When CuCl (F-43m) is measured, the volume is 19.90 Å³/atom (diffraction). PET-OMat-S+D3(BJ) (machine-learned potential) predicts that nantokite (copper(I) chloride) has an atomic volume of 18.8 Å3/atom.
DFT-PBE gives the (10-10) surface plane of VN (vanadium nitride) (P63/mmc) (7.1 Å thick film) a D(E) averaged from about 0.2 eV below to about 0.2 eV above E_F of 0.674 states/eV per atom.
PET-OMat-S (machine-learned potential) gives NiFe(11-20) (P-6m2) (6.2 Å thick film) a surface energy per unit area of 2.41 J/m^2.
DFT-PBEsol predicts that a Mn_Sb^{0} center in CuMnSb (I-4m2) (simulation box of 24 atoms) has a D(E) averaged from about 0.4 eV below to about 0.4 eV above E_F of 0.468 states/eV per atom, a degree of spin polarisation around E_F of -14.22 %, a net magnetic moment of the simulation cell (spin only) of 4.354 μ_B and a max. atomic spin moment m_s of 3.793 μ_B.
DFT-r2SCAN predicts that a V_Rb^{0} center in RbNiCl3 (rubidium nickel chloride) (P63/mmc) (simulation box of 30 atoms) has a net magnetic moment of the simulation cell (spin only) of 11 μ_B and a max. atomic spin moment m_s of 1.477 μ_B.
DFT-PBE predicts that Hf2WTi2C5 (R3m) has a D(E) averaged from about 0.4 eV below to about 0.4 eV above E_F of 0.236 states/eV per atom.
DFT (LDA) predicts that Y2Sc2AlN5 (Cm) (remark: doubtful: it includes the strain energy of another functional's geometry) has an E_f of -1.89 eV atom⁻¹.
MACE-MPA-0 (machine-learned potential) predicts that Ti3CN2 (P21/m) has a Hill shear modulus of 196.5 GPa, a Young's modulus E in the Hill approximation of 476.4 GPa, a VRH Poisson's ratio of 0.212, a polycrystalline longitudinal elastic wave velocity v_l of 10.14 km s⁻¹, a transverse wave speed c_T in a polycrystalline solid of 6.127 km s⁻¹ and a Debye characteristic temperature from elastic data of 945.2 K.
DFT-HSE06 predicts that a 2D form of MnAsS3 (remark: not the ground state) has a max. atomic spin moment m_s of 3.397 μ_B.
In experiments on RbF (Fm-3m), the formation enthalpy is -557.7 kJ/mol (298 K). PBE+D3(BJ) gives B1 rubidium fluoride (remark: doubtful: it includes the strain energy of another functional's geometry) an E_f of -2.74 eV atom⁻¹.
HSEsol predicts that NaYbS2(11-20) (R-3m) (7.8 Å thick film) (remark: 4f levels left out) has a valence band maximum below the vacuum level of 5.82 eV.
DFT-PBEsol gives NbZrCN (P4/mmm) a D(E) averaged from about 0.4 eV below to about 0.4 eV above E_F of 0.361 states/eV per atom.